Simulation summary

CuHg2Te3 (Imm2), (141) surface
functional: DFT (r2SCAN)
surface energy per unit area: 0.2 J/m²

Mg2TeSe (R3m), Na on Mg's site
functional: the study of a defect (r2SCAN+rVV10, against HSE06's band edges, with one trapped carrier's self-interaction removed)
ΔHf of the defect at EF = E_VBM + Eg/2 in its most favorable growth limit: 0.34 eV

ZrGeTe4 (Cmc21)
functional: hybrid DFT (HSE06)
calculated smallest direct gap: 0.86 eV
calculated Eg (with SOC): 0.63 eV
expt.: band gap 0.5 eV (photoresponse onset)

γ-YDS, cobalt interstitial
functional: the study of a defect in HSE06 (with r2SCAN's lattice and size correction)
donor level below the CBM (HSE06): 1.36 eV
HSE06 defect acceptor level above the VBM: 5.56 eV
distance of the deepest charge transition level from the closer band edge, calculated with HSE06: 3.13 eV

Al4Ca (I4/mmm, #139)
functional: DFT (r2SCAN)
mean energy for a set of vacant lattice sites: 0.71 eV

AlNi6Mn (P4/mmm, #123), (112) face
functional: DFT (r2SCAN)
r2SCAN molecular adsorption energy of H2S: -0.72 eV

Zn5Ag5Mg2 (C2/m, #12), (311) face
functional: r2SCAN+rVV10
electron work function: 4.4 eV

MnP-type palladium monosilicide (Pnma, #62)
functional: DFT (PBEsol)
D_calc: 7.69 g/cm3
E_hull (compound itself excluded from the hull): -54 meV/atom
density of states at the Fermi energy: 0.25 per eV per atom
expt.: density 7.693 g/cm³ (MnP type, X-ray density)

AlGeO3 (P-31m)
functional: HSE06 with spin-orbit coupling where it matters, over all directions
electron effective mass: 0.43 m_0

In3PS3 (P3m1), (11-20) surface
functional: r2SCAN+rVV10
surface energy per unit area: 0.6 J/m²

Sn3CuK (I4mm, #107)
functional: DFT (r2SCAN)
magnetic moment: 0.0 μ_B/atom

LaPd (Cmcm)
functional: DFT (r2SCAN)
D_calc: 7.95 g/cm3
E_hull (compound itself excluded from the hull): -59 meV/atom
cohesion energy: 4.86 eV atom⁻¹
density of states at the Fermi energy: 0.71 per eV per atom